Calculations on hcp Ta with EAM (force field) (remark: doubtful: it relaxed to a cell whose proportions differ from the given one's by over 8%) yield a mean atomic volume of 17.7 A^3/atom. As measured, Ta (P-421m) has a volume of 18.41 Å³/atom (diffraction).
With r2SCAN, we obtain for Sr3PdMnO6 (#167) a maximum local spin moment of 4.480 μB.
With PBE, we obtain for ST12 C a relative energy (diamond lattice taken as zero) of 887.6 meV per atom.
With MACE-MPA-0 (machine-learned potential), we obtain for TiSiO4 (#216) a bulk modulus of 105 GPa.
With r2SCAN+D4, we obtain for AuSbPBr (#156) (at 1 GPa) a mean atomic volume of 25.3 A^3/atom.
Calculations on CsCl-type LiAg with PBE yield a DOS within ~0.2 eV of E_F of 0.295 states/eV per atom, a mean Fermi velocity ⟨v_F⟩ of 10.09 10⁵ m/s, an arithmetic mean of the Voigt and Reuss shear moduli of 13.24 GPa, an E_VRH of 35.96 GPa, an elastic stiffness c11 of 46.74 GPa and an elastic stiffness c12 of 40.10 GPa.
With r2SCAN, we obtain for Fe5Co2 (#69) (+2.4% biaxial strain in the (001) plane, other dimensions held) a theoretical band gap of 0.00 eV.
Calculations on Cu2S (#224) with LDA yield a mean atomic volume of 18.7 A^3/atom. In experiments on Cu2S (P43212), the volume is 15.02 Å³/atom (diffraction).
With PBE, we obtain for TaTiO4 (#65) an E_form of -2.86 eV per atom.
With r2SCAN+D3(BJ), we obtain for In4Ga4SSe7 (#6) (-1.2% uniaxial strain along [010]) a m_h* (harmonic average over directions) of 0.286 m_e, an energy relative to the unstrained structure of 0.939 meV per atom and a σ (uniaxial, tension positive) of -0.922 GPa.
With PBEsol, we obtain for Sr2ZrHfO6 (#127) a mass density of 6.592 g/cm^3, an average distance from each atom to its closest neighbor of 2.180 Å, a unit-cell edge length a of 5.729 Å and a cell parameter along the c axis of 8.302 Å.
Calculations on HfTa3 (#187) with r2SCAN yield an E_form of 0.31 eV per atom.
Calculations on Hf7CN6 (R-3m) (+1% biaxial strain in the (0001) plane) with PET-OMat-S (machine-learned potential) yield an energy relative to the unstrained structure of 3.140 meV per atom and a direction-averaged in-plane stress σ_ip (positive for tension) of 4.262 GPa.
Calculations on ZnGeCrO4 (#62) with PBE+U yield a mean atomic volume of 12.2 A^3/atom.
Calculations on an isolated sheet of WS2 (+4.5% uniaxial strain along a shortest lattice vector) with MACE-MPA-0 (machine-learned potential) yield an energy relative to the unstrained structure of 22.73 meV per atom and a uniaxial membrane stress (negative in compression) of 5.170 N/m.
Calculations on bcc Au with MS2 yield a mean atomic volume of 17.0 A^3/atom. As measured, Au (Fm-3m) has a volume of 16.96 Å³/atom (diffraction).
Calculations on CsPbBr2Cl (#123) (+2% biaxial strain in the (110) plane) with PBE yield an energy relative to the unstrained structure of 2.922 meV per atom and a direction-averaged in-plane stress σ_ip (positive for tension) of 0.576 GPa.
Calculations on Nb with r2SCAN yield a mean atomic volume of 18.3 A^3/atom. Measurements on it find a volume of 17.98 Å³/atom (diffraction).
Calculations on InGaPSb (#46) with PBEsol (remark: doubtful: it includes the strain energy of another functional's geometry) yield an energy difference ΔE with respect to the Pmm2 ordered configuration of 3.492 meV per atom.
Calculations on M'-YTaO4 (started as P2/c) with PBEsol yield a closest interatomic contact involving tantalum of 1.875 Å.
Calculations on SnSrTi2O6 (#225) with PBEsol (remark: without LO-TO splitting) yield an ω_max(Γ) of 823 cm-1.
With WC, we obtain for AuAlS2 (#194) a theoretical minimum direct band gap of 1.741 eV.
With GW (G0W0 from PBE), we obtain for B1 AlN (at 1.5 GPa) a theoretical band gap of 6.15 eV. Experiment gives AlN (adamantine, P63mc) at ambient pressure a band gap of 6.2 eV (300 K).
Calculations on ZnSiN2 (R3m) with LDA yield a m_e* of 0.26 m_e.
Calculations on HfTiSi2C4 (#156) (+1.5% biaxial strain in the (0001) plane) with vdW-DF-cx yield a mean atomic volume of 12.6 A^3/atom.
Calculations on MgSiAs2 (#166) (+1% biaxial strain in the (0001) plane) with PBEsol yield a mean atomic volume of 18.9 A^3/atom.
Calculations on MoNbN2 (#187) (-0.8% uniaxial strain along [0001]) with PET-OMat-S (machine-learned potential) yield an energy relative to the unstrained structure of 0.870 meV per atom and a σ (uniaxial, tension positive) of -3.289 GPa.
Calculations on AgAlTe2 (#164) (+3% biaxial strain in the (0001) plane, other dimensions held) with PW91 yield a mean Fermi velocity ⟨v_F⟩ of 3.950 10⁵ m/s, an energy relative to the unstrained structure of 15.75 meV per atom and a direction-averaged in-plane stress σ_ip (positive for tension) of 3.135 GPa.
Calculations on MgCd2ZnTe4 (Cm) (-0.5% uniaxial strain along [001]) with PBE yield a theoretical minimum direct band gap of 0.998 eV.
Calculations on KCoGe2O6 (#15) with r2SCAN yield a net magnetic moment μ of 0.00 Bohr magnetons per atom.
With LDA, we obtain for a sheet of VHfS2Se2 a net magnetic moment μ of 0.17 Bohr magnetons per atom.
Calculations on SnGe2O6 (C2) with SevenNet-l3i5 (machine-learned potential) yield an arithmetic mean of the Voigt and Reuss shear moduli of 16.49 GPa, an E_VRH of 41.74 GPa, a polycrystalline Poisson's ratio ν (Hill average) of 0.266, a longitudinal sound velocity v_l (polycrystalline) of 3.481 km/s, a polycrystalline transverse sound velocity of 1.966 km/s and a Debye temperature from elastic constants of 260.7 K.